According to HLE17, SrO2 (Pnma) (under biaxial strain of +1% in the (010) plane) has a direction-averaged hole mass mh (harmonic mean) of 2.011 m_0.
According to MACE-MPA-0 (machine-learned potential), Ti4Zr2NbScAs4 (Amm2) (remark: without LO-TO splitting) has a highest phonon wavenumber at q = 0 (without LO–TO splitting) of 292 cm^-1.
At the PBEsol level, ordered In0.8Al0.2P0.6Sb0.4 (Imm2) (P = 8 GPa) shows a cell volume per atom of 25 Å3/atom.
At the EAM (force field) level, Fe5Ni6Al (Immm) (-0.75% uniaxial strain along [001]) shows a cell volume per atom of 12 Å3/atom.
At the r2SCAN level, TlLaSe2 (R-3m) shows a bulk elastic modulus of 39 GPa.
At the HSE06 level, Ni2USi2 (P4/nmm) (remark: not the ground state) shows an average DOS within approximately ±0.2 eV of the Fermi level of 0.319 states/eV per atom, a degree of spin polarisation around EF of 2.35 % and a largest atomic spin magnetic moment of 1.929 Bohr magnetons.
According to PET-OMat-S (machine-learned potential), Al3Au5 (Cmmm) (remark: doubtful: it relaxed to a cell whose proportions differ from the given one's by over 8%; without LO-TO splitting) has a highest phonon wavenumber at q = 0 (without LO–TO splitting) of 276 cm^-1.
According to SCAN+rVV10, Bi2Ba3O7 (I4/mmm) (remark: doubtful: it includes the strain energy of another functional's geometry) has a formation enthalpy of -2.2 eV/atom.
According to PBEsol+DMFT, Sn3NiFe2 (Cmmm) has a largest local d moment surviving at long times in the paramagnet of 1.371 Bohr magnetons, an instantaneous d-shell moment (maximum over sites) of 2.116 Bohr magnetons and a quasiparticle mass enhancement of 3.386.
According to PBEsol, rocksalt HgS has a ρ_calc of 9.540 g/cm³, a ⟨dNN⟩ of 2.726 Å, a lattice constant a of 5.451 Å and a mean S-site bond distance (CN = 6) of 2.726 Å. Experiment gives HgS (cinnabar, P3121) a density of 8.2 g/cm³ (calculated from X-ray cell).
At the PBEsol level, chalcopyrite ZnGeP2 (I-42d) shows a cell volume per atom of 20 Å3/atom. Experimentally, ZnGeP2 (I-42d) has a volume of 20.05 Å³/atom (diffraction).
According to QSGW, GaSiO3 (P-31m) (shear strain of +2.25% between the [1-100] and [0001] directions) has a calculated min. direct gap of 7.498 eV.
At the PBEsol level, RuCaO4 (I41/amd) shows a cell volume per atom of 15 Å3/atom.
At the PBEsol level, La6SbBi5 (C2/m) (+1.5% uniaxial strain along [100], other dimensions held) shows a calculated energy gap of 0.0 eV.
At the HSE06+D3(BJ) level, HfTe5 (Cmcm) (+3% uniaxial strain along [001]) shows a calculated energy gap of 0.0 eV. Experimentally, unstrained HfTe5 (Cmcm) has a band gap of 0.03 eV (single crystal, Arrhenius fit of resistivity).
According to r2SCAN, TaTiGe (I4/mmm) has a formation enthalpy of -0.5 eV/atom.